Q: What does PET-MAD-S 1.6+D3(BJ) (machine-learned potential) give for monoclinic In3AlAs4 (Cm, monoclinic) (-2% uniaxial strain along [100])?
A: The average volume per atom is 26.2 Å^3/atom.

Task: estimate the DFT-PBEsol result for tetragonal TiGe (I-4m2, tetragonal).
Answer: average volume per atom 16.6 Å^3/atom

Q: What does DFT-PBEsol give for tetragonal LuBa2Cu3O6 (P4/mmm, tetragonal) (-0.8% biaxial strain in the (001) plane)?
A: The average volume per atom is 14.1 Å^3/atom.
In the lab, unstrained LuBa2Cu3O6 (P4/mmm) shows a volume of 14.55 Å³/atom (diffraction).

Q: What does DFT (LDA) give for hexagonal MnCoSn (P63/mmc, hexagonal)?
A: The average volume per atom is 13.7 Å^3/atom.

Task: estimate the MACE-MPA-0 (machine-learned potential) result for filled skutterudite LaFe4As12 (Im-3).
Answer: average volume per atom 17.0 Å^3/atom

Q: What does optB88-vdW give for trigonal SrZn2Sb2 (P-3m1, trigonal)?
A: The average volume per atom is 28.3 Å^3/atom.
When SrZn2Sb2 (P-3m1) is measured, the volume is 27.06 Å³/atom (diffraction).

Q: What does MACE-MPA-0 (machine-learned potential) give for willemite-II trisilicon tetranitride (I-43d, cubic) (+3% biaxial strain in the (111) plane)?
A: The average volume per atom is 10.2 Å^3/atom.
In the lab, unstrained Si3N4 (P63/m) shows a volume of 10.39 Å³/atom (200 K, diffraction).

Q: What does GFN1-xTB (tight binding) give for GaAl5As6 (Cm) (+2% uniaxial strain along [100])?
A: The average volume per atom is 22.2 Å^3/atom.